Computed values

Crystal	Symmetry	Case	experiment	Theory	Remark	Result
purple plague (AuAl2)	-	-	a = 6.01 Å (fluorite type), density = 7.71 g/cm³ (fcc, X-ray density from lattice constant)	r2SCAN	-	lattice parameter a 6.010 Å; calculated density 7.676 g/cc; ⟨d_NN⟩ 2.603 Å; smallest first-neighbour distance of aluminum 2.603 Å; maximum first-shell bond length around aluminum 2.603 Å
gamma-Ge3N4	Fd-3m	-	a = 8.213 Å (γ, spinel), density = 6.57 g/cm³ (γ, spinel)	HSE06	-	lattice parameter a 8.191 Å; calculated density 6.622 g/cc; ⟨d_NN⟩ 1.915 Å; smallest first-neighbour distance of germanium 1.888 Å; maximum first-shell bond length around germanium 1.984 Å
intermetallic VCu3	Pm-3m	-	-	r2SCAN	-	lattice parameter a 3.693 Å; calculated density 7.966 g/cc; ⟨d_NN⟩ 2.611 Å
HfSn2GeO8	Imm2	-	-	r2SCAN	-	lattice parameter a 6.633 Å; length of lattice vector b 6.664 Å; cell length c 6.256 Å; calculated density 7.406 g/cc; ⟨d_NN⟩ 1.964 Å
Ag2In2SeS3	C2	-	-	HSE06	-	lattice parameter a 12.92 Å; length of lattice vector b 5.944 Å; cell length c 6.008 Å; calculated density 5.027 g/cc; ⟨d_NN⟩ 2.516 Å; lattice angle β of the conventional cell 117.3 degrees
Cu3Au-type TiZn3	-	-	a = 3.932 Å (Cu3Au type (L1_2), X-ray diffraction)	PBEsol	-	lattice parameter a 3.856 Å; calculated density 7.066 g/cc; ⟨d_NN⟩ 2.727 Å; average distance from Zn to its 12 nearest neighbors 2.727 Å
CaIrSn3	I4mm	-	-	r2SCAN	-	lattice parameter a 4.773 Å; cell length c 11.04 Å; calculated density 7.774 g/cc; ⟨d_NN⟩ 2.752 Å
La3NOS2	C2/m	-	-	r2SCAN	-	lattice parameter a 15.87 Å; length of lattice vector b 4.091 Å; cell length c 10.06 Å; calculated density 5.241 g/cc; ⟨d_NN⟩ 2.508 Å; lattice angle β of the conventional cell 97.64 degrees
WZrS2Se2	P3m1	-	-	r2SCAN+rVV10	-	lattice parameter a 3.422 Å; cell length c 12.72 Å; calculated density 6.398 g/cc; ⟨d_NN⟩ 2.533 Å; smallest first-neighbour distance of selenium 2.567 Å; maximum first-shell bond length around selenium 2.659 Å
Ba2HoSbO6	Fm-3m	-	a = 8.412 Å (neutron powder diffraction)	PBEsol	not the ground state	lattice parameter a 8.393 Å; calculated density 7.385 g/cc; ⟨d_NN⟩ 2.210 Å
intermetallic LaSc4	I4/mmm	uniaxially strained by +1.2% along [001]	-	PBEsol	-	lattice parameter a 3.289 Å; cell length c 23.76 Å; calculated density 4.118 g/cc; ⟨d_NN⟩ 3.237 Å; smallest first-neighbour distance of scandium 3.223 Å; maximum first-shell bond length around scandium 3.482 Å
Mg2ScPd2	C2/m	+1.6% uniaxial strain along [001]	-	PBEsol	-	lattice parameter a 7.953 Å; length of lattice vector b 4.487 Å; cell length c 5.572 Å; calculated density 5.898 g/cc; ⟨d_NN⟩ 2.731 Å; smallest first-neighbour distance of magnesium 2.715 Å
intermetallic Y3Au2In	P4/mmm	-	-	r2SCAN	-	lattice parameter a 3.614 Å; cell length c 11.15 Å; calculated density 8.843 g/cc; ⟨d_NN⟩ 3.116 Å; smallest first-neighbour distance of gold 3.071 Å; maximum first-shell bond length around gold 3.145 Å
Ga5N2As3	R3m	-	-	r2SCAN	-	lattice parameter a 3.697 Å; cell length c 45.45 Å; calculated density 5.569 g/cc; ⟨d_NN⟩ 2.168 Å; smallest first-neighbour distance of gallium 1.929 Å; maximum first-shell bond length around gallium 2.442 Å
Ba2SrSO6	Fm-3m	1.5 GPa	-	r2SCAN	-	lattice parameter a 8.152 Å; calculated density 6.011 g/cc; ⟨d_NN⟩ 2.003 Å; smallest first-neighbour distance of strontium 2.385 Å; maximum first-shell bond length around strontium 2.385 Å; volume change -1.139 %
ScFBrI	R3m	-	-	r2SCAN+D3(BJ)	-	lattice parameter a 3.819 Å; cell length c 22.04 Å; calculated density 4.846 g/cc; ⟨d_NN⟩ 2.584 Å; average distance from F to its 3 nearest neighbors 2.205 Å
Pb6CdSTe6	R3m	-	-	HSE06	-	lattice parameter a 4.508 Å; cell length c 77.19 Å; calculated density 7.897 g/cc; ⟨d_NN⟩ 3.157 Å
NiSbAs	Pmn21	-	-	r2SCAN	-	lattice parameter a 3.733 Å; length of lattice vector b 4.938 Å; cell length c 6.054 Å; calculated density 7.600 g/cc; ⟨d_NN⟩ 2.420 Å
Rb2HfCl2I4	C2/m	uniaxially strained by -1% along [100]	-	HSE06	-	lattice parameter a 13.05 Å; length of lattice vector b 8.291 Å; cell length c 6.860 Å; calculated density 4.236 g/cc; ⟨d_NN⟩ 2.865 Å; smallest first-neighbour distance of chlorine 2.426 Å
Hf4CN2	I4/mmm	-	-	r2SCAN	-	lattice parameter a 4.533 Å; cell length c 9.236 Å; calculated density 13.19 g/cc; ⟨d_NN⟩ 2.240 Å
palladium aluminum oxide (PdAlO2)	R-3m	-	-	r2SCAN	-	lattice parameter a 2.830 Å; cell length c 17.92 Å; calculated density 6.628 g/cc; ⟨d_NN⟩ 1.928 Å; average distance from Al to its 6 nearest neighbors 1.895 Å
Ir2SbAsSe2	P21	-	-	r2SCAN	-	lattice parameter a 6.106 Å; length of lattice vector b 6.106 Å; cell length c 6.114 Å; calculated density 10.77 g/cc; ⟨d_NN⟩ 2.507 Å; lattice angle β of the conventional cell 91.23 degrees
AlBN2	Cm	-0.75% biaxial strain in the (001) plane	-	r2SCAN+rVV10	-	lattice parameter a 5.592 Å; length of lattice vector b 2.690 Å; cell length c 4.822 Å; calculated density 3.099 g/cc; ⟨d_NN⟩ 1.581 Å; smallest first-neighbour distance of nitrogen 1.496 Å
GaO	Imm2	-	-	PBEsol	-	lattice parameter a 3.085 Å; length of lattice vector b 8.123 Å; cell length c 4.892 Å; calculated density 4.645 g/cc; ⟨d_NN⟩ 1.895 Å